Simulation summary

| formula | symmetry | case | method | remark | result | observed |
|---|---|---|---|---|---|---|
| zinc blende AlN | - | (110) surface, slab thickness = 9.3 Å | DFT-PBEsol | doubtful: it includes the strain energy of another functional's geometry | surface energy 2.46 J/m² | - |
| BaSr2Ti3O9 | Cmmm | neutral O vacancy (site 2 of 4), 30-atom cell | PBE+U | - | theoretical widest gap near the Fermi level 1.426 eV; theoretical gap between filled and empty levels 0.000 eV | - |
| 3R-MoS2 | R3m | sheet, 1-layer-thick film | non-SCC DFTB+LJ (tight binding) | - | theoretical smallest direct gap 2.205 eV | - |
| BaTaSbO6 | P312 | (11-20) surface, slab thickness = 5.4 Å | DFT-PBE | - | electron affinity 3.75 eV | - |
| NiPd3 | Pm-3m | - | DFT-PBEsol | - | volume 13.6 Å³ per atom | - |
| TiMo5 | P2/m | (100) surface, slab thickness = 8.2 Å | DFT-PBE | doubtful: it includes the strain energy of another functional's geometry | surface energy 3.36 J/m² | - |
| NaMoO2 | R-3m | (11-20) surface, 5.6 Å film | RPBE | - | ionization energy 1.62 eV | - |
| BaSi6N8 | Imm2 | carbon incorporated on the nitrogen sublattice (site 1 of 3), 12.5% C substitution | DFT-PBEsol | - | lattice constant a 7.856 Å; lattice constant b 9.574 Å; lattice constant c 4.864 Å; mean distance from the doped site to its 2 nearest neighbours 1.779 Å; change in volume per atom 1.771 % | - |
| Co2PtAl | Pmmm | (110) surface, 8.5 Å film | revPBE | doubtful: it includes the strain energy of another functional's geometry | surface energy 1.47 J/m² | - |
| Ge3N4 | P31c | C substituting for N (site 4 of 4), 1 in 16 | DFT-PBEsol | - | lattice constant a 8.295 Å; lattice constant c 5.979 Å; mean distance from the doped site to its 3 nearest neighbours 1.911 Å; change in volume per atom 0.719 % | - |
| Sr2Ni2SiGe | Pmm2 | - | DFT-PBEsol | - | lattice constant a 3.997 Å; lattice constant b 4.616 Å; lattice constant c 6.929 Å | - |
| CoNiCu2 | Pmmm | (110) surface, 8.1 Å film | MACE-MPA-0 (machine-learned potential) | - | surface energy 1.58 J/m² | - |
| CsK3Br4 | Im-3m | Cl substituting for Br, 1 in 16 | DFT-r2SCAN | - | theoretical widest gap near the Fermi level 4.459 eV; theoretical gap between filled and empty levels 4.459 eV | - |
| Mn2VPO7 | Cm | - | WC | - | largest spin moment on one atom 4.328 μB | - |
| cristobalite-type BPO4 | - | neutral missing boron atom, periodic cell with 30 atoms | vdW-DF-cx | - | net spin moment of the cell 3 μB; largest spin moment on one atom 0.591 μB | - |
| TlInS2-II | - | neutral missing sulfur atom, periodic cell with 28 atoms | HSE06@PBE | - | theoretical widest gap near the Fermi level 0.592 eV; theoretical gap between filled and empty levels 0.592 eV | undoped TlInS2 (monoclinic layered, C2/c): band gap = 2.23 eV (300 K, optical measurements) |
| Ga3AlP2As2 | Cm | (010) surface, slab thickness = 4.0 Å | DFT-PBE | - | ionization energy 5.51 eV | - |
| CrSb2 | Pnnm | (001) surface, slab thickness = 6.3 Å | DFT-PBEsol | not the ground state | surface energy 0.97 J/m² | - |
| BiSI | Pnma | (010) surface, slab thickness = 4.2 Å | PW91 | doubtful: it includes the strain energy of another functional's geometry | surface energy 0.13 J/m² | - |
| Y3Sc2InN6 | Pm | neutral missing yttrium atom (site 3 of 3), periodic cell with 24 atoms | DFT-PBEsol | doubtful: the moment doesn't fit the electron count, so bands are partly filled on this k-mesh | net spin moment of the cell 1.617 μB; largest spin moment on one atom 0.262 μB | - |
| 6H-Ba4Ta2O9 | P63/m | strontium incorporated on the barium sublattice (site 3 of 3), site fraction 1/8 | DFT-PBE | doubtful: it includes the strain energy of another functional's geometry | substitution energy -0.62 eV | - |
| CdBiO2Cl | - | neutral missing cadmium atom in a sheet, periodic cell with 20 atoms | PBE0@PBE | doubtful | theoretical widest gap near the Fermi level 2.680 eV | - |
| Cd4S2TeSe | I-42m | - | DFT (LDA) | - | bulk modulus 60 GPa | - |
| Ge2Si | Cmcm | (001) surface, hydrogen-terminated film, 16.4 Å thick | HSE06@PBE | - | theoretical band gap 0.82 eV | - |
| Mg5S4Se | R3m | - | DFT-HSE06 | - | theoretical band gap 3.76 eV | - |
| WGeSi | Cmcm | (100) surface, slab thickness = 4.6 Å | DFT (LDA) | doubtful: it includes the strain energy of another functional's geometry | surface energy 2.21 J/m² | - |
| Rb2PdC2 | P-3m1 | (11-20) surface, slab thickness = 10.9 Å | DFT (LDA) | - | electron affinity 1.53 eV | - |
| PtIn2 | Fm-3m | neutral Pt-on-In antisite, 24-atom cell | DFT-PBEsol | - | mean outward shift of the defect site's first shell of neighbours -0.013 Å; largest shift of a host atom 0.068 Å | - |
| hcp Co | P63/mmc | (0001) surface, 5.9 Å film | SevenNet-0 (machine-learned potential) | - | surface energy 1.93 J/m² | Co (β (HCP), P63/mmc): mean surface energy = 2.1 J/m² |
| Ti2GeSi3 | C2 | (100) surface, 4.2 Å film | DFT-PBE | - | work function 4.23 eV | - |
| Ga3AlAsSb3 | R3m | neutral gallium on the aluminum site, -1.5% biaxial epitaxial strain on (0001) (ordered-phase indexing), 32-atom simulation cell | r2SCAN+D3(BJ) | - | theoretical gap between filled and empty levels 0.192 eV | - |
| C | R-3m | substitutional oxygen impurity (site 2 of 2), site fraction 1/64 | rVV10 | - | substitution energy 2.84 eV | - |